[MACE-MPA-0 (machine-learned potential)] rhombohedral BiFeO3 (R3c, no. 161), uniaxially strained by +2% along [0001] (remark: not the ground state): volume = 13.3 A^3/atom; vs expt.: unstrained BiFeO3 (R3c): volume 12.48 Å³/atom (diffraction)
[DFT-LDA] Mn2Sb2Te5 (P-3m1): density of electronic states g(E) within roughly 0.2 eV on either side of the Fermi level = 0.209 states/eV per atom, DOS spin polarization near EF = 10.44 %, max. atomic spin moment ms = 4.577 μ_B
[DFT (PBE)] SiWO5 (Pm, no. 6): volume = 14.0 A^3/atom
[PET-MAD-S 1.6 (machine-learned potential)] Te (P4/mmm, no. 123): polycrystalline shear modulus in the Voigt-Reuss-Hill approximation = 8.88 GPa, isotropic Young's modulus in the Voigt–Reuss–Hill (VRH) scheme = 25.07 GPa, Poisson's ratio (Voigt–Reuss–Hill average) = 0.412, polycrystalline longitudinal sound velocity = 3.018 km/s, transverse sound velocity vt of the polycrystalline aggregate = 1.166 km/s, θD^el = 123.4 K; vs expt.: Te (P3121): Young's modulus 41 GPa, longitudinal speed of sound 2610 m/s; Te (P3221): transverse speed of sound 1.41 km/s (polycrystal, 98% dense, ultrasonic pulse-echo); Te (hexagonal, P3121): Poisson's ratio 0.33; Te (trigonal, P3121): shear modulus 16 GPa, Debye temperature 153 K
[DFT (PBEsol)] RuPd2Co3Si3 (Amm2), +2.25% shear strain between [001] and [100]: mean nearest-neighbor separation = 2.307 Å, smallest first-neighbour distance of ruthenium = 2.381 Å, distance from Ru to its farthest first-shell neighbor = 3.049 Å
[DFT (PBEsol)] YSc4In2N7 (Cm, no. 8), uniaxially strained by +3.6% along [010]: orientationally averaged effective hole mass (harmonic average) = 0.446 m_0, E_strained − E_unstrained = 14.81 meV/atom, tension-positive uniaxial stress = 10.78 GPa
[DFT (PBEsol)] B1 CeTe: volume = 30.3 A^3/atom; vs expt.: volume 31.95 Å³/atom (diffraction)
[CHGNet 0.3.0 (machine-learned potential)] CdZnSi2O6 (R3), +2% uniaxial strain along [1-100]: E_strained − E_unstrained = 2.925 meV/atom, tension-positive uniaxial stress = 4.288 GPa
[B3LYP] GaN (P63/mmc, no. 194), lattice fixed to that of AlN: calculated band-gap energy = 3.60 eV; vs expt.: unstrained GaN (2H, P63mc): band gap 3.39 eV (direct)
[MACE-MPA-0+D3(BJ) (machine-learned potential)] In3GaP4 (P-4m2), +1.6% biaxial strain in the (001) plane: volume = 24.8 A^3/atom
[DFT (PBEsol)] SrPBr (I4mm, no. 107): formation energy from the elements = -0.84 eV/atom
[DFT (PBEsol)] TlGaTe2 (R-3m, no. 166) (remark: without LO-TO splitting): highest optical phonon frequency at Γ = 146 cm⁻¹
[MACE-MPA-0 (machine-learned potential)] MgZn2O3 (C2/m, no. 12), ε_biax = +1.5% in the (001) plane, all other strains zero: E_strained − E_unstrained = 5.472 meV/atom, mean in-plane normal stress in the tension-positive convention = 5.627 GPa
[DFT (PBEsol)] InGaO3 (Cm), -1.5% uniaxial strain along [010]: E_strained − E_unstrained = 1.991 meV/atom, tension-positive uniaxial stress = -3.366 GPa
[DFT (PBE)] ordered Sn0.75Si0.25O2 (Cmmm, no. 65): conduction-band effective mass = 0.21 m_0
[DFT (PBE)] Ru2Co2Cu3Al7 (P4mm), at 6 GPa (remark: doubtful): max. atomic spin moment ms = 0.258 μ_B
[DFT (PBEsol)] Ti2SiGe (Pmmm), at 5 GPa: calculated band-gap energy = 0.00 eV
[DFT (PBE)] ordered PbS0.5Se0.5 (R-3m, no. 166): formation energy from the elements = -0.55 eV/atom
[PBEsol+D3(BJ)] zinc-blende InP (F-43m), +1% biaxial strain in the (001) plane, other dimensions held: E_strained − E_unstrained = 2.536 meV/atom, mean in-plane normal stress in the tension-positive convention = 1.462 GPa
[r2SCAN meta-GGA] ZrN (P63/mmc, no. 194), biaxial ε∥ = +1.5%, (0001) plane: lowest Γ-point phonon frequency excluding acoustic modes (imaginary reported as negative) = 168.3 cm⁻¹
[SevenNet-0 (machine-learned potential)] anatase-type ZrO2 (I41/amd, no. 141): total energy with respect to the P21/c structure = 18.18 meV/atom
[DFT (PBEsol)] BaSrTi2O6 (Amm2), +1% biaxial strain in the (010) plane: distance from Ti to its farthest first-shell neighbor = 2.100 Å, (010) out-of-plane strain = -0.471 %
[PBE+D3(BJ)] ordered W0.5Mo0.5Se2 (P-3m1, no. 164): calculated lowest direct bandgap = 1.320 eV; vs expt.: W0.5Mo0.5Se2 (alloy, P63/mmc): smallest direct gap 1.56 eV (optical absorption at room temperature)
[DFT (PBEsol)] Fe3PdNi2 (C2/m, no. 12), ε_biax = +2% in the (001) plane, all other strains zero: density of electronic states g(E) within roughly 0.2 eV on either side of the Fermi level = 0.860 states/eV per atom, DOS spin polarization near EF = -61.84 %, max. atomic spin moment ms = 2.791 μ_B, E_strained − E_unstrained = 11.90 meV/atom, mean in-plane normal stress in the tension-positive convention = 7.926 GPa
[DFT (PBE)] TiSiO4 (I-4, no. 82): volume = 20.9 A^3/atom
[DFT-LDA] VHfSSe3 (P3m1, no. 156), without spin polarization: calculated band-gap energy = 0.00 eV
[r2SCAN meta-GGA] HfC (R3m): volume = 15.7 A^3/atom
[WC] GeCS4 (I-4, no. 82): calculated band-gap energy = 1.73 eV
[MACE-MPA-0 (machine-learned potential)] RuCoNi (P3m1, no. 156): bulk elastic modulus = 228 GPa
[DFT (PBE)] VSi (Amm2, no. 38), uniaxially strained by -1% along [001]: lattice parameter along the a axis = 3.883 Å, cell length b = 3.009 Å, unit-cell edge length c = 4.505 Å, ρ = 4.987 g/cm³, mean nearest-neighbor separation = 2.529 Å, smallest first-neighbour distance of silicon = 2.529 Å
[r2SCAN meta-GGA] Ba2LaCu2TlO7 (Pmm2), -0.5% uniaxial strain along [001] (remark: doubtful): density of electronic states g(E) within roughly 0.4 eV on either side of the Fermi level = 0.131 states/eV per atom
[MACE-MPA-0 (machine-learned potential)] BaPbZr2O6 (Pmm2, no. 25), uniaxially strained by +1.6% along [001]: E_strained − E_unstrained = 1.591 meV/atom, tension-positive uniaxial stress = 1.904 GPa